Calculations on monoclinic NbWGeSi₃ (Cm, no. 8) (external pressure of 8 GPa) with DFT (r2SCAN) yield a unit-cell edge length a of 8.593 Å, a cell parameter along the b axis of 3.226 Å, a lattice parameter c of 6.464 Å, a ρ_calc of 8.658 g/cm3, an average distance from each atom to its closest neighbor of 2.610 Å and a shortest Nb–X distance (X in the first shell) of 2.643 Å.
Calculations on tetragonal Na₂FCl (P4/mmm, no. 123) with DFT (PBEsol) yield a unit-cell edge length a of 3.710 Å, a lattice parameter c of 5.213 Å, a ρ_calc of 2.323 g/cm3 and an average distance from each atom to its closest neighbor of 2.607 Å.
With DFT (r2SCAN), we obtain for monoclinic Ba₂Sr₂Mn₂O₇ (P2₁/c, no. 14) a net magnetic moment μ of 0.00 μ_B/atom.
With rigid-ion Morse (force field), we obtain for Mg2SnSiO6 (R3) (remark: without LO-TO splitting) an ω_max(Γ) of 830 cm-1.
Calculations on InMo (Pm-3m) with vdW-DF-cx yield a bulk modulus of 162 GPa.
With DFT (PBEsol), we obtain for a 2D slab of NiO₈Cl₂ (isotropic in-plane strain of +1%) a conduction band minimum below the vacuum level of 6.31 eV.
With DFT (PBEsol), we obtain for rhombohedral Mn₂PCl (R3m, no. 160) (remark: doubtful: it includes the strain energy of another functional's geometry) an E_f of -0.27 eV atom⁻¹.
With rSCAN, we obtain for a 2D slab of AsTeCl (remark: doubtful: it includes the strain energy of another functional's geometry) an E_f of -0.29 eV atom⁻¹.
Calculations on trigonal Ba₂LaAl₃O₉ (P3̄m1, no. 164) with PET-OMat-S (machine-learned potential) (remark: without LO-TO splitting) yield an ω_max(Γ) of 630 cm-1.
Calculations on monoclinic Pb₃HfTi₂O₉ (Cm, no. 8) with DFT (PBEsol) yield a ρ_calc of 8.898 g/cm3, an average distance from each atom to its closest neighbor of 2.022 Å, a unit-cell edge length a of 9.975 Å, a cell parameter along the b axis of 5.612 Å, a lattice parameter c of 6.935 Å and a β (conventional cell) of 91.34 °.
With GFN1-xTB (tight binding), we obtain for Al2PAs (P3m1) a mean atomic volume of 21.5 Å³/atom.
With DFT (PBEsol), we obtain for monoclinic Zr₃PtSi₄ (Pm, no. 6) a ρ_calc of 7.133 g/cm3, an average distance from each atom to its closest neighbor of 2.539 Å, a unit-cell edge length a of 5.224 Å, a cell parameter along the b axis of 3.838 Å, a lattice parameter c of 6.823 Å and a β (conventional cell) of 98.57 °.
Calculations on hexagonal CdTe with DFT (PBEsol) yield a second-order elastic constant C33 of 71.64 GPa, a second-order elastic constant C44 of 11.86 GPa, a Poisson's ratio (Voigt–Reuss–Hill average) of 0.351, a polycrystalline longitudinal elastic wave velocity v_l of 3.218 km/s, a S-wave velocity of the polycrystalline material of 1.541 km/s and a θ_D from the mean sound velocity of 158.9 K. In the lab, CdTe (F-43m) shows a longitudinal speed of sound of 3.08 km/s and a Debye temperature of 160.8 K (from elastic constants, limit T to 0 K). In the lab, CdTe (zincblende, F-43m) shows a Poisson's ratio of 0.41 and a transverse speed of sound of 1.7 km/s (300 K).
Calculations on hexagonal Ti₅Ga₄ (P6₃/mcm, no. 193) ((0001) biaxial strain, ε = -2.4%) with DFT (r2SCAN) yield a mean atomic volume of 15.4 Å³/atom. In experiments on unstrained Ti5Ga4 (P63/mcm), the volume is 16.21 Å³/atom (diffraction).
With CHGNet 0.3.0 (machine-learned potential), we obtain for tetragonal Nd₂CuO₄ (I4/mmm, no. 139) ((001) biaxial strain, ε = -1.5%) a mean atomic volume of 13.6 Å³/atom. Measurements on unstrained Nd2CuO4 (I4/mmm) find a volume of 13.57 Å³/atom (293 K, diffraction).
Calculations on monoclinic FeSnAs₂O₈ (C2/m, no. 12) with PBE+U yield an E_f of -1.77 eV atom⁻¹.
Calculations on ScAl3C3 (P63/mmc) (-0.5% uniaxial strain along [0001]) with WC yield a calculated energy gap of 0.00 eV.
With r2SCAN+rVV10, we obtain for SrLaAlO4 (I4mm) a calculated direct gap E_g,dir of 3.686 eV.
Calculations on rhombohedral Fe₃Co₃Si₂ (R3m, no. 160) (biaxially strained by +1% in the (0001) plane, cell otherwise fixed) with BLYP yield a calculated energy gap of 0.00 eV.
With DFT (PBE), we obtain for monoclinic SnSi₃C (C2/m, no. 12) an E_f of 0.41 eV atom⁻¹.
With PET-MAD-S 1.6+D3(BJ) (machine-learned potential), we obtain for rhombohedral BaTiO3 (R3m) (+2% biaxial strain in the (0001) plane) an energy relative to the unstrained structure of 9.479 meV per atom and an average in-plane stress (tensile positive) of 5.615 GPa.
With DFT (PBEsol), we obtain for GeSi2N4 (Cc) a calculated energy gap of 3.14 eV.
Calculations on Ga4N3Sb (P3m1) (at 0.5 GPa) with DFT (r2SCAN) yield a density of electronic states g(E) within roughly 0.2 eV on either side of the Fermi level of 0.127 states/eV per atom.
Calculations on trigonal Ti₂Si₃C₅ (P3m1, no. 156) with DFT (PBEsol) yield a second-order elastic constant C33 of 358.5 GPa, a second-order elastic constant C44 of 55.50 GPa, a Poisson's ratio (Voigt–Reuss–Hill average) of 0.302, a polycrystalline longitudinal elastic wave velocity v_l of 9.483 km/s, a S-wave velocity of the polycrystalline material of 5.051 km/s and a θ_D from the mean sound velocity of 748.3 K.